Simulation summary

Q: What does B3LYP give for AuCu7O4 (P2/m)?
A: The calculated E<sub>gap</sub> is 2.23 eV.

Task: estimate the rev-vdW-DF2 result for YScInN3 (I4mm) (+2% biaxial strain in the (100) plane, other dimensions held).
Answer: calculated E<sub>gap</sub> 0.64 eV

Task: estimate the PBE+D3(BJ) result for Na<sub>3</sub>Ba<sub>3</sub>BiP<sub>2</sub> (P-6) (strained +5.4% in shear between [0001] and [11-20]).
Answer: calculated E<sub>gap</sub> 0.50 eV

Q: What does DFT-PBE give for Sc<sub>2</sub>Y<sub>3</sub>AlN<sub>6</sub> (P2/m) (cell parameters taken from Sc<sub>2</sub>In<sub>3</sub>AlN<sub>6</sub>) (remark: doubtful: the gap is so narrow that the bands may be crossed or inverted)?
A: The calculated E<sub>gap</sub> is 0.05 eV.

Task: estimate the HSE06@PBE result for ordered ZnS<sub>0.5</sub>Se<sub>0.5</sub> (R3m) (+2.25% axial strain in the [1-100] direction).
Answer: calculated E<sub>gap</sub> 2.26 eV

Q: What does DFT-HSE06 give for spinel MgV<sub>2</sub>O<sub>4</sub> (remark: not the ground state)?
A: The calculated E<sub>gap</sub> is 0.00 eV.

Task: estimate the DFT-PBE result for Mg<sub>5</sub>ZnO<sub>6</sub> (P31m).
Answer: calculated E<sub>gap</sub> 2.93 eV

Q: What does DFT-HSE06 give for ScAuGe (F-43m)?
A: The calculated E<sub>gap</sub> is 0.47 eV.

Task: estimate the B3LYP result for InAlS<sub>3</sub> (Cm) (-3% [010] uniaxial strain, lateral dimensions fixed).
Answer: calculated E<sub>gap</sub> 1.99 eV

Task: estimate the DFT-HSE06 result for CdInGaSe<sub>4</sub> (P222).
Answer: calculated E<sub>gap</sub> 1.80 eV

Q: What does DFT (LDA) give for MgPb (P4/mmm) (biaxial ε<sub>∥</sub> = +2.4%, (001) plane)?
A: The calculated E<sub>gap</sub> is 0.00 eV.

Q: What does DFT-PBE give for a two-dimensional crystal of ordered W<sub>0.5</sub>Mo<sub>0.5</sub>Se<sub>1.5</sub>Te<sub>0.5</sub> (-0.75% uniaxial strain along the shortest lattice vector)?
A: The calculated E<sub>gap</sub> is 1.27 eV.

Task: estimate the DFT-PBE result for a two-dimensional crystal of Bi<sub>2</sub>Te<sub>2</sub>S.
Answer: calculated E<sub>gap</sub> 0.95 eV

Q: What does DFT-r2SCAN give for RbB<sub>2</sub>C<sub>6</sub> (Amm2) (cell parameters taken from CsB<sub>2</sub>C<sub>6</sub>)?
A: The calculated E<sub>gap</sub> is 0.00 eV.

Task: estimate the AM05 result for rutile TiO2 (P42/mnm) (+3.6% shear strain between [110] and [001]).
Answer: calculated E<sub>gap</sub> 1.79 eV
When unstrained TiO2 (rutile, P42/mnm) is measured, the band gap is 3.0 eV (bulk).

Q: What does DFT-PBE give for HfTa<sub>8</sub>AlC<sub>6</sub> (P-6m2)?
A: The calculated E<sub>gap</sub> is 0.00 eV.

Task: estimate the PBE+D3(BJ) result for As<sub>4</sub>P<sub>3</sub>Cl<sub>3</sub> (Pc) (biaxial ε<sub>∥</sub> = +0.75%, (001) plane).
Answer: calculated E<sub>gap</sub> 0.71 eV

Task: estimate the GW (G0W0 from PBE) result for ordered Hf<sub>0.5</sub>Zr<sub>0.5</sub>O<sub>2</sub> (P-4m2) (strained +3.6% in shear between [001] and [110]).
Answer: calculated E<sub>gap</sub> 5.92 eV

Q: What does revPBE give for Ga<sub>5</sub>AlSb<sub>6</sub> (Cm)?
A: The calculated E<sub>gap</sub> is 0.00 eV.

Task: estimate the HSE06@PBE result for YAH (yttrium orthoaluminate).
Answer: calculated E<sub>gap</sub> 5.43 eV

Q: What does DFT (LDA) give for CdZn<sub>6</sub>O<sub>7</sub> (C2/m)?
A: The calculated E<sub>gap</sub> is 0.94 eV.

Q: What does HSE06@PBE give for ordered Ge<sub>0.5</sub>Si<sub>2.5</sub>N<sub>4</sub> (Pm) (-2% axial strain in the [100] direction)?
A: The calculated E<sub>gap</sub> is 5.37 eV.

Q: What does optB88-vdW give for ordered Ga<sub>0.75</sub>Al<sub>0.25</sub>As (P3m1) (biaxial ε<sub>∥</sub> = +1.5%, (0001) plane)?
A: The calculated E<sub>gap</sub> is 0.38 eV.
Experiment gives Ga0.75Al0.25As (alloy, F-43m) a band gap of 1.81 eV (film, 300 K, direct, reflectivity).

Q: What does DFT-HSE06 give for rocksalt yttrium mononitride?
A: The calculated E<sub>gap</sub> is 1.13 eV.
Experiment gives it a band gap of 1.5 eV.

Task: estimate the DFT-HSE06 result for LaMnAsO (P4/nmm) (at 4 GPa).
Answer: calculated E<sub>gap</sub> 1.59 eV
Measurements on LaMnAsO (ZrCuSiAs type, P4/nmm) at ambient pressure find a band gap of 1.1 eV (approximate value).

Q: What does DFT-HSE06 give for SnSiO4 (Cmmm)?
A: The calculated E<sub>gap</sub> is 3.69 eV.

Q: What does GLLB-SC give for perovskite BaZrS3 (Pnma)?
A: The calculated E<sub>gap</sub> is 2.34 eV.
Measurements on BaZrS3 (Pnma) find a band gap of 1.78 eV (powder, diffuse reflectance).

Task: estimate the HSE06@PBE result for TaNbO<sub>5</sub> (P2<sub>1</sub>/m).
Answer: calculated E<sub>gap</sub> 3.70 eV

Task: estimate the DFT-PBE result for GeSb2Se4 (I-4m2) (at 8 GPa).
Answer: calculated E<sub>gap</sub> 0.00 eV

Task: estimate the DFT-HSE06 result for K3RbSeTe4 (Imm2) (-1.5% biaxial strain in the (001) plane).
Answer: calculated E<sub>gap</sub> 1.15 eV

Task: estimate the vdW-DF-cx result for ordered Zr<sub>0.5</sub>Ti<sub>0.5</sub>N (C2/m).
Answer: calculated E<sub>gap</sub> 0.00 eV

Q: What does DFT-PBEsol give for TiTaGe2Si2 (F222) (-2.25% uniaxial strain along [100], other dimensions held)?
A: The calculated E<sub>gap</sub> is 0.00 eV.